Simulation summary

* Li6UO6 (R-3m), +1% biaxial strain in the (0001) plane: PBEsol calculated minimum direct band gap 2.200 eV
* trigonal Zr2Pt3S5Se5 (P3m1): sX-LDA calculated minimum direct band gap 0.931 eV
* AgBGe4N4 (P-43m): HSE06 calculated minimum direct band gap 2.783 eV, hole effective mass (harmonic mean over directions) 1.128 m_e
* tetragonal Mg2AgAlTe4 (I-42m), (100) plane strained biaxially by -1.5%, remaining dimensions unchanged: r2SCAN calculated minimum direct band gap 2.406 eV
* hexagonal Li2NbVS4 (P-6m2): HSE06 calculated minimum direct band gap 0.771 eV
* Sr3WO6 (C2/m), +2% biaxial strain in the (010) plane, other dimensions held: HSE06 calculated minimum direct band gap 4.557 eV, hole effective mass (harmonic mean over directions) 2.472 m_e, E(ε) − E(0) 9.060 meV per atom, avg. in-plane stress (+ = tension) 4.900 GPa
* ZnTe (P6422): WC calculated minimum direct band gap 0.420 eV [experimental value: ZnTe (F-43m): band gap 2.39 eV (2 K)]
* cubic LiTiPtGa (F-43m), in the unit cell of LiZrPtGa: TASK calculated minimum direct band gap 1.700 eV
* ScTaS4 (P2/m): HSE06+D3 calculated minimum direct band gap 0.849 eV
* monoclinic Ag2CdSiSe3Te (Cm), 1.5 GPa: r2SCAN calculated minimum direct band gap 0.781 eV
* wolframite-type gallium tantalate: HSE06 calculated minimum direct band gap 5.412 eV
* Ge2SSe (Pmn21): r2SCAN calculated minimum direct band gap 1.259 eV [experimental value: Ge2SSe (alloy, Pnma): smallest direct gap 1.38 eV (polarised absorption and photoreflectance)]
* orthorhombic C2HCl5 (Pnma), uniaxial strain ∥ [001]: +1.6%: SCAN0 calculated minimum direct band gap 7.196 eV
* monoclinic HfSiGe2O8 (C2/m): HSEsol calculated minimum direct band gap 4.264 eV
* zincblende magnesium sulfide: PBEsol calculated minimum direct band gap 3.327 eV
* orthorhombic C6H13ClN2 (Cmc21), 3 GPa: DD-RSH-CAM calculated minimum direct band gap 8.425 eV
* MgAl2Se4 (R-3m): MS1 calculated minimum direct band gap 1.936 eV
* Y2Ga4ScAlN8 (Amm2): r2SCAN50 calculated minimum direct band gap 5.809 eV, median photon energy of the optical transitions 10.35 eV
* trigonal TiSnPtS6 (P3m1), biaxial ε∥ = -0.8%, (0001) plane: rSCAN calculated minimum direct band gap 0.725 eV
* orthorhombic SnCl3Br (Pmn21): HSE06+D3(BJ) calculated minimum direct band gap 4.343 eV
* KTlAu2I4 (I222), -3.6% biaxial strain in the (010) plane: HSE06 calculated minimum direct band gap 3.522 eV, E(ε) − E(0) 3.744 meV per atom, avg. in-plane stress (+ = tension) -0.462 GPa
* orthorhombic BeZn2SSe2 (Imm2): HSE06 calculated minimum direct band gap 3.127 eV
* monoclinic SnPt3S8 (C2/m): HSE06 calculated minimum direct band gap 1.852 eV
* CsPdC2N2Br (I4/mmm), at 2 GPa: HSE06 calculated minimum direct band gap 2.546 eV
* LiHg2InS4 (Pmn21): r2SCANh+SOC calculated minimum direct band gap 1.823 eV
* orthorhombic GaBAs2 (Pmc21): r2SCAN calculated minimum direct band gap 0.686 eV
* CaZrN2O8 (P-3): HSE12 calculated minimum direct band gap 5.517 eV, hole effective mass (harmonic mean over directions) 1.730 m_e
* rhombohedral aluminum carbide: HSE12 calculated minimum direct band gap 3.214 eV
* AgBiF4 (Pmn21): HSE06@PBE calculated minimum direct band gap 4.104 eV
* silver fluoride, 2D sheet, biaxial in-plane strain ε = +2%: AM05 (remark: doubtful: the gap is so narrow that the bands may be crossed or inverted) calculated minimum direct band gap 1.318 eV
* tetragonal Ag5F4I (I4/m), (001) plane strained biaxially by +2.25%, remaining dimensions unchanged: PBEsol calculated minimum direct band gap 0.653 eV
* tetragonal Cs3TaSe4 (I-42m): LDA calculated minimum direct band gap 2.152 eV